Computed values

We ran DFT (PBE) on Rh2S3 [Pbcn] and found that its cell length a is 8.537 Å, its lattice parameter b is 6.036 Å and its c-axis lattice parameter is 6.181 Å. In the lab, it shows a = 8.462, b = 5.985, c = 6.138 Å (diffraction, on the paper's own axes).
We ran DFT (r2SCAN) on PbAg7P3S12 [#14] and found that its energy required to separate the solid into free neutral atoms is 3.29 eV per atom.
When ThCr2Si2-type Pd2BaAs2 is calculated with BEEF-vdW, the cell volume per atom is 22 Å3/atom.
When B1 NaCl is calculated with HSEsol (remark: without LO-TO splitting), the highest optical phonon frequency at Γ is 169 1/cm. In experiments on NaCl (Fm-3m), the highest zone-centre phonon is 164 cm⁻¹ (film, far-infrared transmission).